Calculated properties

tetragonal Ni5Rh4 (I4/mmm) was studied in GGA-PBEsol, where its volume equals 12 Å³ per atom. Within rev-vdW-DF2, orthorhombic germanium(II) selenide (uniaxial strain ∥ [010]: +1.5%) is found to have a hole mass (harmonic mean over directions) of 0.316 m_e, an energy relative to the unstrained cell of 0.743 meV/atom and a uniaxial stress, positive in tension of 0.648 GPa. Ta4Ir5Bi5 (I-4) was studied in MACE-MPA-0+D3(BJ) (machine-learned potential), where its lowest optical phonon at the zone centre (negative if imaginary) equals 36.44 cm⁻¹. Within GLLB-SC, orthorhombic SnZnAsP (I2_12_12_1) (uniaxial strain ∥ [100]: +3.6%) is found to have a mean electron effective mass of 0.04 electron masses. Within MS1, monoclinic ScLuGe2O7 (C2) (remark: doubtful: it includes the strain energy of another functional's geometry) is found to have a formation energy of -2.7 eV per atom. tetragonal Cu2AgI4 (P-42m) ((110) in-plane biaxial strain of +2%, no out-of-plane cell relaxation) was studied in MACE-MPA-0 (machine-learned potential), where its energy relative to the unstrained cell equals 3.274 meV/atom and its mean in-plane stress, positive in tension equals 0.736 GPa. orthorhombic Ru3WTi2Si3 (Amm2) was studied in GGA-PBEsol, where its volume equals 14 Å³ per atom. Within GGA-PBEsol, Hg3Zn2S5 (R3m) (-1% biaxial strain in the (11-20) plane) is found to have a volume of 23 Å³ per atom. PAsTe3 (P21/m) was studied in optB88-vdW (remark: doubtful: it includes the strain energy of another functional's geometry), where its formation energy equals 0.1 eV per atom. Experimentally, ZnO (P63mc) has a volume of 11.90 Å³/atom (293 K, diffraction). Within PBEsol+U, cubic zinc monoxide (F-43m) is found to have a volume of 12 Å³ per atom. tetragonal holmium monoselenide (I4/mmm) was studied in WC, where its net magnetic moment equals 0.0 μB per atom. Ba2CoPO6 (Fm-3m) (spins alternating (001) planes) was studied in r²SCAN, where its volume equals 12 Å³ per atom. tetragonal Li5ZrSc4 (P4/mmm) was studied in r²SCAN, where its density of states within about 0.2 eV of the Fermi level equals 1.185 states/eV per atom, its shear modulus (Hill average) equals 20.66 GPa, its Young's modulus (Hill average) equals 52.95 GPa, its elastic constant C11 equals 57.27 GPa, its elastic constant C12 equals 32.02 GPa and its elastic constant C13 equals 32.78 GPa. Within PBE0-1/3, monoclinic ScNaAs2O7 (C2) is found to have a calculated band gap of 7.4 eV. tetragonal CuPt4Co3 (P4/mmm) was studied in GGA-PBEsol, where its bulk modulus equals 243 GPa. orthorhombic Sn2HfSiO8 (Immm) was studied in HSE06@PBE, where its calculated band gap equals 4.0 eV. monoclinic Zn13Rh (C2/m) was studied in HSE, where its formation energy equals -0.2 eV per atom. orthorhombic Ti3HfO8 (Immm) (uniaxial strain ∥ [100]: -0.8%) was studied in r²SCAN, where its hole mass (harmonic mean over directions) equals 2.509 m_e, its energy relative to the unstrained cell equals 0.894 meV/atom and its uniaxial stress, positive in tension equals -3.292 GPa. HfSc2PdCu2Zn3 (Amm2) (-0.75% biaxial strain in the (001) plane) was studied in r²SCAN, where its longest distance from Sc to its first shell of neighbours equals 3.375 Å and its strain normal to the (001) plane equals 0.673 %. Within HSE, monoclinic MgZnSe2 (Cm) (Cm configuration) is found to have a density of 4.163 g/cm³, a mean distance to the nearest neighbour of 2.497 Å, a lattice constant a of 13.43 Å, a lattice constant b of 8.238 Å, a lattice constant c of 9.800 Å and a β of the conventional cell of 133.2 °. orthorhombic NbTa2TiO8 (C222) was studied in GGA-PBEsol, where its density of states within about 0.4 eV of the Fermi level equals 0.365 states/eV per atom. Zr3TiSe (Pm-3m) was studied in N12, where its volume equals 23 Å³ per atom. Within r²SCAN, VNiGa (P63/mmc) is found to have a bulk modulus of 187 GPa. Within PET-OMat-S (machine-learned potential), tetragonal Rh2MnZr (P4/mmm) is found to have an elastic Debye temperature of 366.8 K. Within HSE, PdPtB (P2/m) (+0.75% biaxial strain in the (001) plane) is found to have a volume of 13 Å³ per atom. Within rVV10+SOC, TiSi2-type titanium digermanide ((010) in-plane biaxial strain of +1%, no out-of-plane cell relaxation) is found to have a density of states within about 0.2 eV of the Fermi level of 0.408 states/eV per atom, an energy relative to the unstrained cell of 3.101 meV/atom and a mean in-plane stress, positive in tension of 2.932 GPa. tetragonal NiPt2CoW2 (P4mm) (using the Fe2CoPt2Ni cell parameters) was studied in GGA-PBEsol, where its transverse speed of sound in a polycrystal equals 3.040 km/s and its elastic Debye temperature equals 436.5 K. Within HSE, hexagonal Ag2Ba (P6/mmm) is found to have a density of states within about 0.2 eV of the Fermi level of 0.304 states/eV per atom and a mean Fermi velocity of 8.126 10⁵ m/s. Within LDA, tetragonal Pt2MnTa (I4/mmm) is found to have a volume of 14 Å³ per atom. Within MACE-MPA-0 (machine-learned potential), cubic Hg3MnSe4 (P-43m) (ε_biax = +0.5% in the (111) plane) is found to have a volume of 30 Å³ per atom. Mg3CdHfO6 (R3m) was studied in r2SCAN-L (remark: doubtful: it includes the strain energy of another functional's geometry), where its formation energy equals -2.4 eV per atom. Within SevenNet-l3i5+D3(BJ) (machine-learned potential), trigonal TeP2O6F2 (P-3) is found to have a lowest optical phonon at the zone centre (negative if imaginary) of -42.91 cm⁻¹.